Compound, Symmetry, Case, Functional, Bulk modulus [GPa], measured
HfSSe, "C2/m, monoclinic", -, PBE+D3(BJ), 37, -
CuPt-ordered GaAlAs2, R3m, -, LDA, 68, -
ScTaFe2, "Fm-3m, cubic", at the lattice parameters of TiTaFe2, SevenNet-l3i5 (machine-learned potential), 226, -
CuAu-ordered InGaP2, P-4m2, -, PBEsol, 75, -
Li2Sn2C3, "R3m, rhombohedral", -, SevenNet-l3i5 (machine-learned potential), 83, -
AuCu3Ge4, P2/m, -, PET-OMAD-S (machine-learned potential), 106, -
PbSrHf2O6, "P4/mmm, tetragonal", under 3 GPa pressure, PBE, 178, -
rutile TiO2, P42/mnm, -, MACE-MPA-0 (machine-learned potential), 199, "bulk modulus = 210 GPa (rutile, 298 K)"
LiYAuP2, Pmmm, -, PET-OMAD-S (machine-learned potential), 94, -
YSc2Al2N5, "R3m, rhombohedral", -, PET-MAD-S 1.6+D3(BJ) (machine-learned potential), 208, -
Hf2Si2SeS, "P4mm, tetragonal", -, SCAN, 118, -
tetragonal LaOCl, P4/nmm, -, PET-OMat-S+D3(BJ) (machine-learned potential), 76, -
half-Heusler ScNiSb, -, -, PBEsol, 115, -
Cu2GaVSe4, "I-4, tetragonal", -, PET-OMat-S (machine-learned potential), 62, -
Al6P4SbAs, Cm, -, GFN1-xTB (tight binding), 70, -
CuCd2ZnO4, "P3m1, trigonal", -, PET-OMat-S (machine-learned potential), 100, -
delafossite silver indium oxide, -, -, PBE, 109, -
NaTaOH3, "P-1, triclinic", -, PET-OMat-S (machine-learned potential), 41, -
AlBNP, "P3m1, trigonal", -, r²SCAN, 177, -
cubic antiperovskite MgCNi3, -, -, LDA, 212, "bulk modulus = 156.9 GPa (powder, synchrotron XRD in a diamond anvil cell to 32 GPa)"
Ba2AgAuAs2, "P-6m2, hexagonal", -, MACE-MPA-0 (machine-learned potential), 48, -
MnFeCo6, "Fm-3m, cubic", at the lattice parameters of MnFePd6, SevenNet-l3i5 (machine-learned potential), 70, -
Au3InBi4, "P-3m1, trigonal", -, PET-MAD-S 1.6 (machine-learned potential), 63, -
fcc Ir, Fm-3m, -, PBEsol, 392, bulk modulus = 355 GPa
YScIn2O6, "R3, rhombohedral", -, MACE-MPA-0 (machine-learned potential), 151, -
Ru3Pt, Pm-3m, -, r²SCAN, 323, -
ordered In0.5Ga0.5N, "P-4m2, tetragonal", -, PET-OMat-S (machine-learned potential), 140, -
In2GaPAs2, "Cm, monoclinic", -, PBEsol, 63, -
silver chloride, "P6_3mc, hexagonal", -, MACE-MPA-0+D3(BJ) (machine-learned potential), 36, AgCl (Fm-3m): bulk modulus = 44.03 GPa
sodium thioantimonite, "R3c, rhombohedral", -, PET-OMAD-S (machine-learned potential), 26, -
boron nitride, "P-6m2, hexagonal", -, r2SCAN+rVV10, 149, "BN (zincblende, F-43m): bulk modulus = 387 GPa (X-ray diffraction under pressure)"
Li2CeYSe4, "C2/m, monoclinic", -, MACE-MPA-0 (machine-learned potential), 29, -